Calculations on Co1 Pt1 Ru2 Si8 (R3m, No. 160) with DFT (PBEsol) yield a ρ_calc of 6.528 g/cm3, an average nearest-neighbor distance of 2.372 Å, a unit cell dimension a of 3.802 Å, a lattice constant c of 41.51 Å and a ⟨d⟩ from the Pt site to its 8 NNs of 2.497 Å.
With DFT (PBEsol), we obtain for C1 Hf1 N2 V2 (I4/mmm, No. 139) a bulk modulus B_0 of 293 GPa.
Calculations on a nanosheet of Mo1 Se1 Te1 with DFT-LDA yield a calculated band-gap energy of 0.20 eV.
Calculations on rocksalt tin antimonide with PET-OMat-S (machine-learned potential) yield a bulk modulus B_0 of 48 GPa.
Calculations on a nanosheet of tin(IV) selenide with DFT (PBE) (remark: without LO-TO splitting) yield a maximum zone-center phonon frequency (no LO-TO splitting) of 250 1/cm.
Calculations on rutile molybdenum dioxide with HSE03 yield a calculated band-gap energy of 0.00 eV.
Calculations on tellurium (Pm-3m, No. 221) (starting from the R-3m structure) with r2SCAN+D3(BJ) yield a V/N of 31.8 Å3/atom. Measurements on Te (P3121) find a volume of 33.99 Å³/atom (diffraction).
With PET-OMat-S (machine-learned potential), we obtain for manganese gallium selenide (I-42m, No. 121) (remark: not the ground state) a V/N of 25.5 Å3/atom. Experiment gives MnGa2Se4 (I-4) a volume of 24.76 Å³/atom (diffraction).
Calculations on Co1 Mn2 Ni1 (Pmmm, No. 47) (ε_biax = +2% in the (001) plane) with DFT (PBEsol) yield an out-of-plane strain ε_⊥ for the (001) orientation of -0.966 %.
Calculations on O12 Sr4 Ti3 Zr1 (Pmmm, No. 47) (P = 2 GPa) with HSE06 hybrid DFT yield a calculated min. direct gap of 3.666 eV.
With DFT (PBE), we obtain for Bi2 Fe1 O6 Sc1 (R3, No. 146) a calculated band-gap energy of 0.94 eV.
With PBE0@PBE, we obtain for zincblende zinc sulphide a calculated band-gap energy of 4.21 eV. In experiments on it, the band gap is 3.68 eV (zincblende, 300 K).
With CHGNet 0.3.0 (machine-learned potential), we obtain for ZrSi5N8 (Pm) (-0.8% biaxial strain in the (100) plane) a V/N of 11.7 Å3/atom.
With MACE-MPA-0 (machine-learned potential), we obtain for Co1 Fe4 (Fmmm, No. 69) a V/N of 11.8 Å3/atom.
Calculations on zincblende manganese mononitride (F-43m, No. 216) (ε_biax = -2% in the (110) plane) with DFT (PBEsol) (remark: without LO-TO splitting) yield a maximum zone-center phonon frequency (no LO-TO splitting) of 586 1/cm.
Calculations on Al8 Ga8 Hf6 Ni7 (Fm-3m, No. 225) with DFT (PBE) yield a net spin moment of 0.00 Bohr magnetons per atom.